antiperovskite Co4N / DFT-HSE06 / calculated band gap 0.00 eV
Ba3Ga3Si2VO14 (space group P321, trigonal) / DFT (LDA) / formation energy -2.90 eV per atom
Mg2SiO4 (space group Pbam) / SevenNet-0+D3(BJ) (machine-learned potential) / volume 8.8 Å³ per atom [experiment: Mg2SiO4 (Pnma): volume = 10.34 Å³/atom (296 K, diffraction)]
TiCrB3 (space group Cmcm), on the lattice of TiMoB3 / WC / calculated band gap 0.00 eV
fluorite-type LaH2 / rev-vdW-DF2 / bulk modulus 70 GPa [experiment: bulk modulus = 66.7 GPa (at room temperature, by high-pressure x-ray diffraction)]
MoP (space group P63/mmc), started as NiAs type / DFT (LDA) (remark: doubtful: it includes the strain energy of another functional's geometry) / energy relative to the WC type structure 55.80 meV/atom
BiAlO3 (space group R3m, rhombohedral) / DFT-r2SCAN (remark: doubtful) / shortest distance from Bi to its first shell of neighbours 2.257 Å / longest distance from Bi to its first shell of neighbours 2.257 Å
NbWAl10 (space group P312, trigonal), +3% biaxial strain in the (0001) plane / DFT-r2SCAN / calculated band gap 0.00 eV
B1 LiCl, -1% uniaxial strain along [111] / rSCAN / calculated band gap 7.09 eV [experiment: unstrained LiCl (rock salt, Fm-3m): band gap = 9.4 eV (mostly low-temperature values)]
KLaTi2O6 (space group Pmm2) / DFT-PBEsol (remark: doubtful) / mean electron effective mass 0.61 electron masses
GaB2N3 (space group Imm2, orthorhombic), -1.6% biaxial strain in the (001) plane / DFT-PBEsol / energy relative to the unstrained cell 7.329 meV/atom / mean in-plane stress, positive in tension -9.854 GPa
LaPbAlNbO6 (space group F-43m, cubic), +2% biaxial strain in the (111) plane, other dimensions held / vdW-DF-cx / calculated band gap 0.00 eV
w-BN, -2.4% uniaxial strain along [11-20], other dimensions held / DFT-PBE / static dielectric constant 6.8 [experiment: unstrained BN (phase not stated): static permittivity = 4.2 (ceramic, at 60 Hz)]
ordered WS1.5Se0.5, freestanding sheet, +0.5% uniaxial strain along a shortest lattice vector / MACE-MPA-0 (machine-learned potential) / energy relative to the unstrained cell 0.290 meV/atom / uniaxial stress, positive in tension 0.628 N/m
Sr2HfTiO6 (space group Amm2, orthorhombic), -1% uniaxial strain along [010] / DFT-PBE (remark: doubtful) / hole mass (harmonic mean over directions) 1.418 m_e
SnWO5 (space group I4mm, tetragonal) / BLYP / calculated band gap 1.33 eV